DFT results

ZrTaGeSn (space group P3m1); PET-MAD-S 1.6 (machine-learned potential); average volume per atom: 21 Å³/atom
Pb2FeNbO6 (lead iron niobium oxide) (space group Fm-3m); PBEsol (remark: not the ground state); average volume per atom: 13 Å³/atom
InS (space group I4/mmm), at 1.5 GPa; HSE06; average volume per atom: 22 Å³/atom [expt.: InS (Pnnm) at ambient pressure: volume = 23.29 Å³/atom (diffraction)]
CaCuOS (space group P4/nmm); PBEsol+D3(BJ); average volume per atom: 17 Å³/atom
Ti3Ga4 (space group Immm), -1% uniaxial strain along [100]; r2SCAN; average volume per atom: 16 Å³/atom
GePbC (space group I4_1md); PBEsol; average volume per atom: 20 Å³/atom
La4Li4SiGe3 (space group C2); HSE12; average volume per atom: 24 Å³/atom
PbGeAs2 (space group I-42d); r2SCAN; average volume per atom: 27 Å³/atom
Ti-Mn-In compound Ti2MnIn (space group P4/mmm), under an applied pressure of 8 GPa; r2SCAN; average volume per atom: 15 Å³/atom
Cs5AuO2Te (space group P4/mmm), ε_[001] = -1.5%, uniaxial; HSE06; average volume per atom: 39 Å³/atom
CaBi2NbO6 (space group R3); SevenNet-0 (machine-learned potential) (remark: doubtful: it relaxed to a cell whose proportions differ from the given one's by over 8%); average volume per atom: 15 Å³/atom
Pt-Sn-Pb compound Pt10SnPb (space group Pmmm); HSE06; average volume per atom: 16 Å³/atom
Ru-Ir-Co compound Ru3Ir4Co (space group Amm2), ε_[100] = -1.5%, uniaxial; r2SCAN; average volume per atom: 13 Å³/atom
Mo-Cr-In compound MoCr4In (space group F-43m); HSEsol; average volume per atom: 13 Å³/atom
GaAl2N2As (space group P3m1), +1.5% biaxial strain in the (10-10) plane; N12; average volume per atom: 14 Å³/atom
LuGe3O6H3 (space group R3m); MACE-MPA-0 (machine-learned potential) (remark: doubtful: it relaxed to a cell whose proportions differ from the given one's by over 8%); average volume per atom: 15 Å³/atom
Cd2SnZn2Te5 (cadmium tin zinc telluride) (space group Cc); r2SCAN; average volume per atom: 34 Å³/atom
Hf-W-Cr-Mo compound Hf2WCr2Mo (space group C2/m); r2SCAN; average volume per atom: 16 Å³/atom
Ga2AlN2P (space group Imm2), under biaxial strain of +0.5% in the (010) plane; r2SCAN; average volume per atom: 14 Å³/atom
ZrSnPt3Se10 (zirconium tin platinum selenide) (space group P3m1); r2SCAN+D3(BJ); average volume per atom: 23 Å³/atom
NiPtO4 (nickel platinum oxide) (space group P-3m1); rVV10; average volume per atom: 11 Å³/atom
ZrCo6Ge4Si2 (space group P-6m2), +1% biaxial strain in the (0001) plane; r2SCAN; average volume per atom: 13 Å³/atom
Mn-Ir compound Mn5Ir4 (space group I4/mmm); PBEsol (remark: not the ground state; doubtful); average volume per atom: 13 Å³/atom
BNH5I (space group Cmc2_1); r2SCAN+D3(BJ); average volume per atom: 12 Å³/atom